Simulation summary

K₂S(111) (Fm3̄m), t_film = 17.0 Å; PBE; electron affinity 1.11 eV
Fe₆AlAsN₂(100) (I4̄2m), t_film = 10.4 Å; PBE; magnetic moment 0.76 μB/atom
In3GaN4 (Pm); PBEsol; volume 14.4 Å³/atom
rock-salt AlAs (Fm-3m), (001) surface, 10.5 Å film; PBEsol+SOC; work function 4.87 eV
Lu₂Zr₂O₇ pyrochlore; SevenNet-l3i5 (machine-learned potential); shear modulus (Hill average) 84.83 GPa; Young's modulus (Hill average) 217.5 GPa; elastic constant C11 310.1 GPa; elastic constant C12 94.04 GPa; elastic constant C44 72.12 GPa; highest zone-centre vibration of the computed cell 755.8 cm⁻¹
α-MoO3 (Pnma); LDA; calculated band gap 1.54 eV [experiment: band gap = 3.2 eV (orthorhombic alpha-MoO3)]
orthorhombic BaCl₂(010), t_film = 9.4 Å; LDA; ionization potential 6.88 eV
ScAlIn₂O₆ (R3); PBEsol; hole mass (harmonic mean over directions) 1.552 m_e; shear modulus (Hill average) 77.28 GPa; Young's modulus (Hill average) 203.4 GPa; elastic constant C11 321.1 GPa; elastic constant C12 164.4 GPa; elastic constant C13 116.7 GPa
Na3Bi, (110) film, about 13 Å thick, with Ag for the outermost Na; PBEsol; calculated band gap 0.00 eV
alpha-SnO (P4/nmm), sheet, 2 layers; LDA; electron affinity 3.77 eV [experiment: SnO (P4/nmm): electron affinity = 3.8 eV (printed film about 4 nm thick, UPS)]
L10 NiCu(110) (P4/mmm), t_film = 13.8 Å; LDA; work function 5.27 eV
B3 TiC(110), t_film = 11.6 Å; PET-OMAD-S (machine-learned potential); surface energy 1.95 J/m2 [experiment: TiC (Fm-3m): mean surface energy = 1.19 J/m² (face)]
Hf₂TiNbO₈ (I4̄m2); MACE-MPA-0 (machine-learned potential); elastic Debye temperature 452.3 K
Hf₂TiN₃ (R32); PBEsol; density of states within about 0.4 eV of the Fermi level 0.671 states/eV per atom; energy of mixing from TiN and HfN in the P-6m2 structure 9.224 meV/atom
Na₄TaNb₃O₁₂ (Im3̄m); PBE (remark: doubtful: it includes the strain energy of another functional's geometry); formation energy -2.52 eV/atom
CoCu₂, (001)-oriented slab, approx. thickness 11 Å, Ru instead of the outermost Cu; PBEsol; calculated band gap 0.00 eV